trigonal CrMoCN (space group P3m1, #156), -1% isotropic strain within the (0001) plane; SevenNet-l3i5 (machine-learned potential); V/N 9.6 Å3/atom
Ca2RhZnO6 (space group C2/m); PBEsol+DMFT; largest paramagnetic-state d-shell local moment at long times 1.694 μ_B; largest unscreened (instantaneous) d-shell local moment 2.174 μ_B
tetragonal CrBO4 (space group I-4, #82); BLYP; ΔE_f -2.11 eV atom⁻¹
tetragonal PrAgAl3 (space group I4mm, #107); PET-OMat-S (machine-learned potential); V/N 20.8 Å3/atom
orthorhombic Sr2Mn4GaSi3 (space group Amm2, #38); PET-OMat-S (machine-learned potential); lowest optical phonon frequency at Γ (imaginary shown as negative) 75.85 cm⁻¹
NbNi7 (space group Fm-3m); LDA; D(E) averaged from about 0.2 eV below to about 0.2 eV above E_F 1.335 states/eV per atom; max. atomic spin moment m_s 0.004 μ_B
tetragonal Ni9Al2Si (space group P4/mmm, #123), pressurized to 6 GPa; PBEsol; D(E) averaged from about 0.4 eV below to about 0.4 eV above E_F 0.941 states/eV per atom
hexagonal La2ScFeO6 (space group P-6m2, #187); PBEsol; ΔE_f -2.64 eV atom⁻¹
rhombohedral FeNi2Au (space group R-3m, #166); PBEsol; D(E) averaged from about 0.2 eV below to about 0.2 eV above E_F 0.914 states/eV per atom; ⟨v_F⟩ 3.619 10⁵ m/s; electron spin polarization in an energy window around E_F -63.02 %; max. atomic spin moment m_s 2.694 μ_B
TiPtO4 (space group P-421m); SevenNet-l3i5 (machine-learned potential); total energy with respect to the P2/m-ordered phase 32.09 meV per atom
K2MnS2 (space group Ibam); PBEsol; hole eff. mass (directional harmonic avg.) 0.949 m0; max. atomic spin moment m_s 4.058 μ_B; vs experiment: ordered moment 2.279 μB (orthorhombic K2MnS2 type, single crystal, for Mn, 4 K, single-crystal neutron diffraction)
M-type lutetium tantalate, +2% isotropic strain within the (100) plane; PET-OMat-S (machine-learned potential); strain energy 8.978 meV per atom; mean in-plane normal stress in the tension-positive convention 5.580 GPa